* LuHS2 (P2_1/m): DFT-r2SCAN calculated E_gap 2.20 eV
* BaSrTc2O6 (P4/mmm): DFT-HSE06 calculated E_gap 2.86 eV
* Os3C4O4I8 (P-1): r²SCAN+rVV10 calculated E_gap 0.62 eV
* K2SiBr6 (Fm-3m): DFT-HSE06 calculated E_gap 2.39 eV
* SiO2 (Ima2): r²SCAN0 calculated E_gap 8.46 eV; vs measured: SiO2 (hexagonal, P3121): band gap = 8.9 eV (direct)
* KCaPdSb (Pnma): DFT-HSE06 calculated E_gap 0.34 eV
* UTaTe8 (P4/mcc): DFT-r2SCAN calculated E_gap 0.00 eV
* Sr2AuSb (Fm-3m): DFT-HSE06 calculated E_gap 0.85 eV
* RbInO (C2/m): DFT-HSE06 calculated E_gap 1.17 eV
* Zr2I3Br (P2_1/m): DFT-HSE06 calculated E_gap 0.57 eV
* TiNb2Ru3As3 (Amm2): DFT-PBEsol calculated E_gap 0.00 eV
* CsGaI4 (F-43m): DFT-HSE06 calculated E_gap 2.93 eV
* wurtzite ZnTe (P63mc): HSE06 with spin-orbit coupling calculated E_gap 2.03 eV; vs measured: ZnTe (P63mc): band gap = 2.3 eV (nanostructure, micro-photoluminescence of single nanowires at room temperature)
* CaYMn2O6 (P2_1/m): DFT-r2SCAN calculated E_gap 0.00 eV
* ScOI (Pmmn): HSE06+D3 calculated E_gap 3.19 eV
* ScC2O4Cl3 (C2/m): r²SCAN+rVV10 calculated E_gap 4.18 eV